According to PBEsol+SOC, Sr$_2$FeNbO$_6$ (C2/m) (remark: not the ground state) has a net moment of 0.5 μB/atom. At the DFT-r2SCAN level, Co2Pt5Pd3Si5 (R3m) shows a net moment of 0.1 μB/atom. According to DFT-HSE06, BaMnO$_3$ (P$\bar{3}$m1) (remark: not the ground state) has a net moment of 0.6 μB/atom. At the DFT-r2SCAN level, Ba$_2$FeTaO$_6$ (P4/mmm) (on the lattice of Sr2FeTaO6) (remark: doubtful: the k-mesh, or the interpolation on it, may be too coarse) shows a net moment of 0.5 μB/atom. At the DFT-HSE06 level, TaFeAgO$_6$ (P312) (on the lattice of TaRuAgO6) shows a net moment of 0.2 μB/atom. At the DFT-r2SCAN level, Fe9Ge (C2/m) (spins ferromagnetic) shows a net moment of 2.2 μB/atom. According to DFT-r2SCAN, MnNi$_6$Al (P4/mmm) has a net moment of 0.8 μB/atom. Measurements on MnNi6Al (alloy, Pm-3m) find a saturation moment per atom of 0.4662 μB (vibrating sample magnetometer down to 4.2 K). According to DFT-r2SCAN, Co2PdFe4 (I4mm) (+1.6% biaxial strain in the (110) plane) has a net moment of 2.2 μB/atom. At the DFT-r2SCAN level, Fe$_5$Ge (P$\bar{3}$m1) (+0.5% biaxial strain in the (11-20) plane) shows a net moment of 2.1 μB/atom. At the r2SCAN+SOC level, antiperovskite Co$_3$CuN shows a net moment of 1.0 μB/atom. According to AM05, CrAu$_5$ (Cmmm) has a net moment of 0.7 μB/atom. According to HISS, Cr$_3$Se$_4$ (P$\bar{1}$) (+1.5% biaxial strain in the (001) plane) has a net moment of 0.0 μB/atom.